formula  symmetry  expt.  functional  remark  result
Zr3GeP  P-1  -  BEEF-vdW  doubtful: it includes the strain energy of another functional's geometry  energy relative to the Cmcm order 107.7 meV/atom
SnCuYS3  P21/m, no. 11  -  DFT-PBEsol  doubtful  mean electron effective mass 0.53 m_e
Pt3Ti  Pmmn, no. 59  Pt3Ti (P-3m1): volume = 14.61 Å³/atom (diffraction)  DFT-PBEsol  -  volume 14.9 Å³/atom
CdLi2GeSe2Te2  Ama2, no. 40  -  rSCAN  doubtful: it includes the strain energy of another functional's geometry  energy relative to the Fmm2 order 106.1 meV/atom